DFT results

Formula  Space group  Case  Method  Remark  Result  lab value
A15 V3Si  Pm-3n  +1.5% uniaxial strain along [111]  r2SCAN  -  volume 12.9 Å^3/atom  unstrained V3Si (Pm-3n): volume = 13.30 Å³/atom (diffraction)
KYO2  P63/mmc  -  DD-r2SCANH  -  calculated E$_{g}$^dir 7.065 eV  -
Nb$_{10}$Cr  C2/m  -  PBEsol  without LO-TO splitting  highest Γ-point phonon frequency 229 cm-1  -
RuCoCuAl  P4mm  -  PBEsol  -  bulk modulus B$_{0}$ 203 GPa  -